Simulation summary

When Ge11Si (space group Cm) is calculated with DFT (PBEsol) (remark: doubtful: it includes the strain energy of another functional's geometry), the heat of formation is 0.0 eV/atom. When Lu (space group P63/mmc) (-2.25% uniaxial deformation along [0001]) is calculated with DFT (PBE), the atomic volume is 29 Å³/atom. In the lab, unstrained Lu (P63/mmc) shows a volume of 29.50 Å³/atom (diffraction). When Ni (space group Fm-3m) is calculated with DFT (PBEsol), the bulk modulus is 230 GPa. When it is measured, the bulk modulus is 190 GPa (polycrystal, 300 K). We ran DFT (PBE) on LuV4Si2 (space group P42/mnm) and found that its unit-cell parameter a is 8.129 Å and its length of lattice vector c is 3.309 Å. When AlCu (space group P-1) (-1% uniaxial deformation along [001]) is calculated with DFT (PBE), the atomic volume is 14 Å³/atom. In experiments on unstrained AlCu (C2/m), the volume is 14.03 Å³/atom (diffraction). When CrVSe2Te2 (space group P-6m2) (biaxial ε_∥ = +3%, (0001) plane) is calculated with rev-vdW-DF2, the atomic volume is 22 Å³/atom. We ran PET-OMat-S (machine-learned potential) on PbGe3 (space group P3m1) (remark: without LO-TO splitting) and found that its highest-frequency Γ mode without LO–TO splitting is 246 cm-1. We ran rigid-ion Morse (force field) on Ca3ZnO4 (space group Imm2) (remark: doubtful: it relaxed to a cell whose proportions differ from the given one's by over 8%) and found that its lowest zone-center optical phonon frequency (negative if imaginary) is -98.96 cm-1. We ran DFT (PBE) on Cu2SnMoSe6 (space group R3) and found that its ρ_calc is 5.902 g/cm3, its mean nearest-neighbour distance is 2.426 Å, its unit-cell parameter a is 6.617 Å, its length of lattice vector c is 18.16 Å and its mean first-shell distance at the Se site is 2.428 Å. When α-Bi2O3 (space group P21/c) (+3% biaxial strain in the (010) plane, other dimensions held) is calculated with DFT (PBEsol), the computed band gap E_g is 2.2 eV. Measurements on unstrained Bi2O3 (α, monoclinic, P21/c) find a band gap of 2.8 eV. When hcp Re (space group P63/mmc) (biaxial ε_∥ = +3%, (11-20) plane) is calculated with DFT-LDA (remark: doubtful), the ⟨v_F⟩ is 5.211 10⁵ m/s. When Ge4SSe3 (space group Pm) (+2% uniaxial strain along [100], other dimensions held) is calculated with PBEsol0, the computed E_g (direct) is 2.305 eV. When HgZnSe2 (space group P3m1) is calculated with DFT-LDA, the lowest zone-center optical phonon frequency (negative if imaginary) is 28.42 cm-1. We ran DFT (PBE) on Ta5WC6 (space group Cmmm) (-0.5% uniaxial deformation along [001]) and found that its near-Fermi-level density of states (DOS, window half-width ≈ 0.4 eV) is 0.347 states/eV per atom and its uniaxial stress (+ tensile, − compressive) is -3.986 GPa. When WMoO6 (space group P4mm) (biaxial ε_∥ = -2.4%, (001) plane) is calculated with DFT (PBEsol) (remark: doubtful), the lowest zone-center optical phonon frequency (negative if imaginary) is -495.1 cm-1. We ran MACE-MPA-0 (machine-learned potential) on LiLaIn6 (space group P4/mmm) (+3% uniaxial deformation along [110]) and found that its atomic volume is 26 Å³/atom.